First-principles data

- Bi1 K1 S2 in P63/mmc: r²SCAN+rVV10 calculated energy gap 1.7 eV; vs lab value: Bi1 K1 S2 (R-3m): band gap = 1.55 eV (powder, diffuse reflectance)
- alabandite (MnS): HSE06+D3 V/N 17 Å³/atom; vs lab value: volume = 17.82 Å³/atom (diffraction)